monoclinic TaNbP₂ (space group Pc, no. 7), ε_biax = -2% in the (001) plane by DFT-PBEsol -> mean atomic volume 15.2 Å^3/atom
monoclinic YScGa₂N₄ (space group Cm, no. 8), at 3 GPa by DFT-PBE -> mean atomic volume 11.6 Å^3/atom
monoclinic GeSi₅N₈ (space group Pm, no. 6), ε_biax = -3% in the (001) plane by GFN1-xTB (tight binding) -> mean atomic volume 11.2 Å^3/atom
Li2MnCoP2 (space group P-4m2), +0.5% biaxial strain in the (001) plane by PBE+rVV10L -> mean atomic volume 13.4 Å^3/atom
tetragonal VCr₅Co₄ (space group P4/mmm, no. 123) by DFT-PBEsol -> mean atomic volume 11.2 Å^3/atom
β-Sn₃N₄ (space group P6₃/m, no. 176) by PET-OMAD-S (machine-learned potential) -> mean atomic volume 16.6 Å^3/atom
open-framework Si (Si24) (space group Cmcm) by DFT-PBE -> mean atomic volume 22.1 Å^3/atom; vs lab value: Si (Fd-3m): volume = 20.02 Å³/atom (298 K, diffraction)
SnSi7 (space group R3) by DFT-PBEsol -> mean atomic volume 19.3 Å^3/atom
zinc blende SnGe by DFT-r2SCAN -> mean atomic volume 28.8 Å^3/atom
Ba₂YCu₄O₈ (Y124) by DFT-PBE -> mean atomic volume 13.8 Å^3/atom; vs lab value: volume = 13.42 Å³/atom (11 K, diffraction)
trigonal Ga₄Se₃S (space group P3m1, no. 156), ε_biax = +1% in the (0001) plane by PBE+D3(BJ) -> mean atomic volume 24.1 Å^3/atom
orthorhombic Si₂CO₆ (space group C222, no. 21) by DFT (LDA) -> mean atomic volume 11.3 Å^3/atom